DFT results

formula; symmetry; system; theory; remark; result; measured
Ti₃N₂ (112̄0); R3̄c, No. 167; -; DFT (PBEsol); -; E_surf 2.85 J/m²; -
SrNiSi3; I4mm; -; linear response in r2SCAN; -; λ_ep (r2SCAN, with any SOC correction) 0.43; -
Ni20Al3B6; Fm-3m; -; r2SCAN meta-GGA; -; "crystallographic density D_x 7.84 g/cm^3; E_hull (compound itself excluded from the hull) -18 meV per atom; energy of cohesion 5.26 eV/atom; density of states at the Fermi level 0.44 per eV per atom"; -
InMoO3; P-1; -; r2SCAN+U; -; formation energy from the elements -1.76 eV/atom; -
InSe₂; P2₁/c, No. 14; -; strained cells' stresses (r2SCAN+rVV10); -; P-wave modulus (AMSET input) 53 GPa; -
Hg₃Tl₂Te₄; C2/c, No. 15; -; AMSET without the carriers' screening of phonons (r2SCAN's bands fitted to HSE06's, with spin-orbit coupling); -; "POP share of the total electron scattering rate at 600 K (pure crystal) 94 %; ratio of the maximum n-type power factor along the best axis to the worst-axis power factor at the same carrier concentration (AMSET, 600 K) 2.5; maximum n-type power factor along the best axis at 600 K (AMSET) 19.9 μW/(cm K²); σ (AMSET, n_e = 10¹⁹ cm⁻³, T = 600 K) 35 S/cm; μ_n from AMSET at 600 K and 10¹⁹ electrons/cm³ 22 cm2/V·s"; -
NiMgP₂O₇; C2, No. 5; -; r2SCAN+U, with HSE06's ε∞; -; static dielectric constant κ 8.3; -
Pb₅Te₆; C2/m, No. 12; -; r2SCAN+rVV10; -; bulk modulus B_0 31 GPa; -
Mg₆ScY; P4/mmm, No. 123; -; r2SCAN, with independent particles; -; "extinction coefficient k of the film at 193 nm 1.81; thin-film refractive index (n) at λ = 193 nm 0.33; thickness giving an optical density (OD) of 3 at a wavelength of 193 nm 67 nm"; -
Cu₂SiS₃; Cmc2₁, No. 36; -; r2SCAN meta-GGA; -; "modulus of rigidity (G) 40 GPa; elastic modulus (E) 104 GPa"; -
eta-Hf3N2; R-3m; (01-18) surface; r2SCAN meta-GGA; -; E_surf 2.22 J/m²; -
chalcopyrite MgSnAs2; I-42d; -; rev-vdW-DF2; -; magnetization M 0.00 μB/atom; -
ordered SiTe₀.₅Se₀.₅; R3̄m, No. 166; -; HSE06 hybrid DFT; -; calculated bandgap energy 0.00 eV; -
Hg₂Sr₃; P4/mbm, No. 127; -; DFT (PBEsol); -; magnetization M 0.00 μB/atom; -
Cu₃DyS₃; R3̄, No. 148; -; HSE06, without spin-orbit coupling; 4f levels left out; calculated band gap energy E_g of the photodiode material 2.19 eV; -
Y₄Ba₃O₉; R3, No. 146; -; HSE06 hybrid DFT; -; static dielectric constant κ 23.4; -
TaMnO₄; P1̄, No. 2; -; Boltzmann equation in r2SCAN+U; without scattering by spins; "lattice thermal conductivity anisotropy κ_max/κ_min at 300 K (r2SCAN+U, BTE) 2.00; lowest directional κ_L at 300 K (r2SCAN+U, phonon BTE) 5.53 W m-1 K-1; average lattice thermal conductivity at 300 K (r2SCAN+U) 8.50 W m-1 K-1"; -
Bi6O8S; R-3; (0001) surface; r2SCAN meta-GGA; may be polar; E_surf 0.56 J/m²; -
In₅AgTe₈; P4̄2m, No. 111; -; Boltzmann equation in r2SCAN+rVV10; -; "fraction of the phonon thermal conductivity carried by interband tunneling at 300 K (r2SCAN BTE) 4.57 %; κ_L,max/κ_L,min (r2SCAN+vdW, 300 K) 2.07; lowest directional κ_L at 300 K (r2SCAN+vdW) 1.06 W m-1 K-1; mean fractional phonon linewidth ⟨Γ/ω⟩ at T = 300 K from vdW-corrected r²SCAN 1.7 %; orientation-averaged phonon thermal conductivity at 300 K from r²SCAN Boltzmann transport calculations 1.82 W m-1 K-1"; thermal conductivity = 1.08 W/(m K) (polycrystal, 295 K, laser flash)
HfGeTe₄; Cmc2₁, No. 36; -; r2SCAN+rVV10; -; "lattice thermal conductivity κ_a at 300 K from r2SCAN BTE calculations 6.37 W m-1 K-1; lattice thermal conductivity along the b axis at 300 K (BTE, r2SCAN) 0.96 W m-1 K-1; lattice thermal conductivity along the c axis at 300 K (BTE, r2SCAN) 2.50 W m-1 K-1; MFP below which phonons contribute 50% of κ_lat at 300 K (r²SCAN, BTE) 44.6 nm; Tr(κ_L)/3 of the isotopically pure material at 300 K (BTE, r2SCAN functional) 3.33 W m-1 K-1; four-phonon scattering rate of heat-carrying phonons normalized to their total rate at 300 K (Boltzmann equation, r2SCAN functional) 4.3 %"; -
olivine-type calcium thiosilicate; -; -; r2SCAN meta-GGA; -; "crystallographic density D_x 2.28 g/cm^3; E_hull (compound itself excluded from the hull) -41 meV per atom; energy of cohesion 4.71 eV/atom"; -
Ti₂MgTe₄; C2/m, No. 12; -; Meep, on r2SCAN; -; "wire grid polarizer contrast ratio at 248 nm 28.0 dB; optical transmission through the wire-grid polarizer (WGP) at 248 nm 44 %"; -
MoNi2Rh; Pmm2; -; r2SCAN meta-GGA; -; "crystallographic density D_x 10.50 g/cm^3; E_hull (compound itself excluded from the hull) 32 meV per atom; energy of cohesion 5.20 eV/atom; density of states at the Fermi level 0.69 per eV per atom"; -
Pt₃La₂Ge (202̄5); R3̄m, No. 166; -; r2SCAN meta-GGA; -; E_surf 0.93 J/m²; -